First-principles data

crystal	space group	theory	V/N [Å³/atom]	experiment
NaAgGa2O4	P-3m1	r²SCAN	11.1	-
Ba4TiSn3Si12O36	P312	r²SCAN	13.8	-
SrLa2Cu6	P6/mmm	r²SCAN	21.1	-
CaTeO4	Pbcn	HSE	13.9	CaTeO4 (Pna21): volume = 16.87 Å³/atom (293 K, diffraction)
SrZnSb2	Pnma	r²SCAN	28.2	volume = 28.08 Å³/atom (diffraction)
Dy4Hg5Zn2	P2/m	r2SCAN+rVV10	23.2	-
Y5AsTe4	I4/mmm	r2SCAN+rVV10	28.2	-
Al4V2O9	P-3c1	r2SCAN+rVV10	9.0	-
Nb2Ge	I4/mcm	r²SCAN	17.0	-
InSb2Te4	R-3m	optB86b-vdW	31.7	-
ZrMo7	Im-3m	r²SCAN	16.2	-
MgCd7O8	P-6m2	HSE	14.8	-